DFT results

Zn2MnMgN [P4/mmm] by OFR2 (remark: not the ground state) => density of states within about 0.2 eV of the Fermi level 0.380 states/eV per atom, spin polarisation near the Fermi level -32.46 %, largest spin moment on one atom 2.932 μB
Ag4Pd4Mg [I4/mmm] by r2SCAN => formation energy -0.20 eV per atom
tetragonal calcium titanate perovskite by SCAN0 => calculated band gap 4.90 eV; vs measured: CaTiO3 (Pnma): band gap = 3.5 eV (approximate value)
Zr5Mn3 [P4/mmm] by LDA => calculated band gap 0.00 eV
V5Ge [Cmmm], +1.5% biaxial strain in the (100) plane, other dimensions held by mBEEF => density of states within about 0.2 eV of the Fermi level 0.901 states/eV per atom
Al3Co2 [P-3m1], (11-20) biaxial strain, ε = -1% by MACE-MPA-0 (machine-learned potential) => energy relative to the unstrained cell 2.445 meV/atom, mean in-plane stress, positive in tension -2.920 GPa
Al2AgPd6 [Fmmm] by HSE06 => formation energy -0.68 eV per atom
Ga4AuPdTi2 [Amm2] by WC => density of states within about 0.2 eV of the Fermi level 0.734 states/eV per atom
C14H16P2S6 [P-1], pressure: 4 GPa by r2SCAN+rVV10+SOC => volume 9.7 Å³ per atom
rutile WO2 [P42/mnm], -1% biaxial strain in the (100) plane by PBEsol => density of states within about 0.2 eV of the Fermi level 0.276 states/eV per atom, energy relative to the unstrained cell 2.734 meV/atom, mean in-plane stress, positive in tension -3.878 GPa
In2Ru [P4/mmm] by r2SCAN => volume 21.1 Å³ per atom
InGa2PAs2 [P3m1], +3% (0001) biaxial strain, out-of-plane dimension fixed by HSE06 => calculated band gap 0.68 eV
Ba2PbGeO6 [P4/mmm] by PBEsol => volume 14.0 Å³ per atom
Sc3Ga [Pm-3m] by vdW-DF-cx => bulk modulus 67 GPa
PbPd [Pnma], lattice fixed to that of PdSn by PBEsol => reflectance at 589 nm 66.13 %, refractive index at 589 nm 2.480, extinction coefficient at 589 nm 4.144, refractive index at 193 nm 1.124, extinction coefficient at 193 nm 2.001
rhombohedral MoLu6O12 by PET-OMat-S (machine-learned potential) => shear modulus (Hill average) 70.82 GPa, Young's modulus (Hill average) 184.0 GPa, elastic constant C11 239.3 GPa, elastic constant C12 119.3 GPa, elastic constant C13 94.71 GPa, elastic constant C33 278.2 GPa
Ga2Cu3Ag3 [Pmmm] by BEEF-vdW => volume 15.7 Å³ per atom
SnIBr2 [C2/m], (001) biaxial strain, ε = -2% by HSE06+D3 => longest distance from Br to its first shell of neighbours 2.468 Å
ZnNi9Sb2 [P4/mmm] by SevenNet-0 (machine-learned potential) (remark: without LO-TO splitting) => highest zone-center phonon 236 cm⁻¹
Fe3B [I-42m] by PBEsol (remark: without LO-TO splitting) => highest zone-center phonon 588 cm⁻¹
Ti3Ni3PtSb4 [Cm] by r2SCAN => volume 19.0 Å³ per atom
Na2TaVS4 [P-62m] by PBEsol => electron effective mass 0.68 electron masses
Ta2MoSe4Te2 [P3m1] by r2SCAN+rVV10 => lattice constant a 3.474 Å, lattice constant c 20.72 Å, density 7.890 g/cm³, mean distance to the nearest neighbour 2.636 Å
carbon dioxide [P4_2/mnm], pressure: 4 GPa by rVV10 => volume 11.3 Å³ per atom; vs measured: CO2 (Pa-3) at ambient pressure: volume = 14.82 Å³/atom (150 K, diffraction)